{"compound": "NbPt₂SSe₅", "space_group": "P3m1", "system": "at 2 gigapascals", "method": "GFN1-xTB (tight binding)", "volume [Å³/atom]": 17.3}
{"compound": "BaSrTi₂Sn₄O₁₂", "space_group": "I4mm", "method": "PBEsol", "volume [Å³/atom]": 13.0}
{"compound": "Ca2AgCuS2F2", "space_group": "P-4m2", "method": "PET-MAD-S 1.6 (machine-learned potential)", "volume [Å³/atom]": 16.2}
{"compound": "PdNi3Si2", "space_group": "P-6m2", "method": "PET-OMat-S (machine-learned potential)", "volume [Å³/atom]": 12.0}
{"compound": "CuWO₃F₂", "space_group": "P2₁/m", "system": "at 16 gigapascals", "method": "PBEsol", "volume [Å³/atom]": 10.9}
{"compound": "rubidium uranium oxide Rb₂UO₄", "space_group": "I4/mmm", "method": "HSE06", "volume [Å³/atom]": 19.0}
{"compound": "intermetallic TiIr₂Ga", "space_group": "I4/mmm", "system": "under uniaxial strain of -3% in the [001] direction", "method": "r²SCAN", "volume [Å³/atom]": 14.2}
{"compound": "ZrTeBrI", "space_group": "R3m", "method": "r2SCAN+D3(BJ)", "volume [Å³/atom]": 32.9}
{"compound": "IrCo2RuSi4", "space_group": "Pmmm", "method": "PBEsol", "volume [Å³/atom]": 11.8}
{"compound": "SeOF₂", "space_group": "Pca2₁", "method": "SevenNet-0+D3(BJ) (machine-learned potential)", "volume [Å³/atom]": 15.4, "measured": "volume 16.44 Å³/atom (diffraction)"}
{"compound": "AsF3", "space_group": "P63/mmc", "method": "r²SCAN", "volume [Å³/atom]": 10.5}
{"compound": "barium titanium oxide BaTiO₃", "space_group": "Amm2", "method": "rigid-ion Morse (force field)", "remark": "doubtful", "volume [Å³/atom]": 12.8, "measured": "volume 12.85 Å³/atom (diffraction)"}
{"compound": "intermetallic Pt₃Pd₇", "space_group": "Amm2", "method": "EAM (force field)", "volume [Å³/atom]": 14.7}
{"compound": "intermetallic Sr₂MgIn₃", "space_group": "Cm", "method": "PBEsol", "volume [Å³/atom]": 29.1}
{"compound": "lead mercury tin sulfide Pb₂HgSnS₄", "space_group": "R-3m", "method": "LDA", "volume [Å³/atom]": 23.0}
{"compound": "PtAsS", "space_group": "P2₁3", "method": "r²SCAN", "volume [Å³/atom]": 17.9}
{"compound": "NiIn4", "space_group": "Im-3m", "method": "optB88-vdW", "volume [Å³/atom]": 24.1}
{"compound": "stannite-type Cu₂CdGeTe₄", "method": "PET-OMAD-S (machine-learned potential)", "volume [Å³/atom]": 28.1}
{"compound": "Ag₂InSbSe₄", "space_group": "Cmme", "method": "SevenNet-0 (machine-learned potential)", "volume [Å³/atom]": 23.9}
{"compound": "Ti₂AlC MAX phase", "method": "PBEsol", "volume [Å³/atom]": 13.6}
{"compound": "β-CuCNS", "space_group": "R3m", "method": "PET-OMat-S (machine-learned potential)", "volume [Å³/atom]": 17.5, "measured": "CuCNS (Pbca): volume 16.53 Å³/atom (diffraction)"}
{"compound": "ruthenium oxide RuO₄", "space_group": "C2/c", "system": "ε_biax = -2% in the (001) plane", "method": "HSE06+D3", "volume [Å³/atom]": 15.9}
{"compound": "TaCu", "space_group": "Pm-3m", "method": "PET-OMat-S (machine-learned potential)", "volume [Å³/atom]": 15.1}
{"compound": "calcium bismuth iodide Ca₂BiI", "space_group": "R-3m", "method": "PBEsol", "volume [Å³/atom]": 34.4}
{"compound": "HgZn₃S₃Te", "space_group": "R3m", "system": "ε_biax = +0.8% in the (0001) plane", "method": "Stillinger-Weber (force field)", "volume [Å³/atom]": 23.1}
{"compound": "Ga₃Al₅PAs₇", "space_group": "R3m", "method": "GFN1-xTB (tight binding)", "volume [Å³/atom]": 22.4}
{"compound": "BAl6P6Sb", "space_group": "R3m", "method": "PBEsol", "volume [Å³/atom]": 20.3}
{"compound": "Nb₂GeSe₂", "space_group": "R-3m", "system": "under uniaxial strain of -1.2% in the [1-100] direction", "method": "r2SCAN+D3(BJ)", "volume [Å³/atom]": 20.5}
{"compound": "Ti2Ir3CuSi4", "space_group": "P-4m2", "method": "HSEsol", "volume [Å³/atom]": 14.3}
{"compound": "SrCaO2", "space_group": "R-3m", "system": "-1% biaxial strain in the (0001) plane", "method": "r²SCAN", "volume [Å³/atom]": 15.3}
{"compound": "NpH2", "space_group": "Fm-3m", "system": "+1.6% biaxial strain in the (001) plane", "method": "r²SCAN", "remark": "not the ground state", "volume [Å³/atom]": 12.0}
{"compound": "wurtzite InSb", "space_group": "P6₃mc", "system": "under uniaxial strain of +1.2% in the [0001] direction", "method": "HSE06", "remark": "doubtful: the k-mesh, or the interpolation on it, may be too coarse", "volume [Å³/atom]": 35.2, "measured": "unstrained InSb (F-43m): volume 33.98 Å³/atom (diffraction)"}